DFT results

Task: estimate the r²SCAN+rVV10 result for trigonal Cu7Te6 in P-3m1.
Answer: net spin moment 0.00 μ_B/atom

Task: estimate the OFR2 result for L10 NiPt in P4/mmm.
Answer: net spin moment 0.53 μ_B/atom
Experimentally, Ni0.5Pt0.5 (alloy, Fm-3m) has a saturation moment per atom of 0.22 μB (average moment per atom).

Q: What does DFT-r2SCAN give for Al2Ge3O9 in P-1?
A: The net spin moment is 0.00 μ_B/atom.

Task: estimate the DFT-r2SCAN result for tetragonal Co3Ga2Sb in P4/nmm.
Answer: net spin moment 0.00 μ_B/atom

Q: What does r²SCAN+D4 give for rhombohedral LiSb5Te2 in R-3m?
A: The net spin moment is 0.00 μ_B/atom.

Task: estimate the DFT-r2SCAN result for tetragonal ZnAl2Te4 in I-42m.
Answer: net spin moment 0.00 μ_B/atom

Q: What does DFT-r2SCAN give for PdAg4Au7 in P-3m1?
A: The net spin moment is 0.00 μ_B/atom.

Q: What does DFT-r2SCAN give for monoclinic AlNbO3 in P21?
A: The net spin moment is 0.00 μ_B/atom.

Task: estimate the DFT-r2SCAN result for cubic Rh3Cd2P in P4132.
Answer: net spin moment 0.00 μ_B/atom

Task: estimate the r²SCAN+rVV10 result for orthorhombic GeAs2O7 in Pnn2.
Answer: net spin moment 0.00 μ_B/atom

Task: estimate the DFT-r2SCAN result for Lu2Mg7Sn in P4/mmm.
Answer: net spin moment 0.00 μ_B/atom

Task: estimate the DFT-r2SCAN result for monoclinic Nb12N13 in C2/m.
Answer: net spin moment 0.00 μ_B/atom